compound & symmetry & functional & result & experiment \\
\hline
orthorhombic CsNbB$_2$O$_6$ & No. 31 & BEEF-vdW & heat of formation -2.54 eV atom⁻¹ & - \\
diopside (CaMgSi2O6) & C2/c & r2SCAN+D3 & mean atomic volume 10.8 A^3/atom & volume = 10.97 Å³/atom (diffraction) \\
CrF2 & P21/c & HSE & heat of formation -2.80 eV atom⁻¹ & formation enthalpy = -778 kJ/mol (298 K) \\
CaTi2O4-type magnesium chromite & - & PBE+D3 & a-axis lattice constant 2.807 Å; cell parameter along the b axis 9.546 Å; lattice parameter c 9.701 Å & a = 2.851, b = 9.489, c = 9.679 Å (powder, X-ray diffraction, on the paper's own axes) \\
tetragonal intermetallic YAu$_2$ & No. 139 & r2SCAN0 & mean atomic volume 20.7 A^3/atom & - \\
Os & P63/mmc & PBEsol, at 300 K with vibrations, on the crystal relaxed again in that & mean atomic volume 14.0 A^3/atom & volume = 13.98 Å³/atom (diffraction) \\
alpha-sodium thioantimonate & - & GGA-PBE & calculated band-gap energy 1.90 eV & - \\
cubic zinc selenide & - & HSE06+D3 & shear modulus of a randomly oriented polycrystal 29.7 GPa; E$_{iso}$ 78.0 GPa; Poisson's ratio of a randomly oriented polycrystal 0.312; C$_{11}$ 92.9 GPa; C$_{12}$ 57.1 GPa; C$_{13}$ 57.1 GPa & shear modulus = 28.9 GPa (polycrystal, ultrasonic pulse-echo overlap), Young's modulus = 69 GPa, Poisson's ratio = 0.28 (polycrystal, CVD), C11 = 81 GPa (cubic, 293 K), C12 = 48.8 GPa (298 K) \\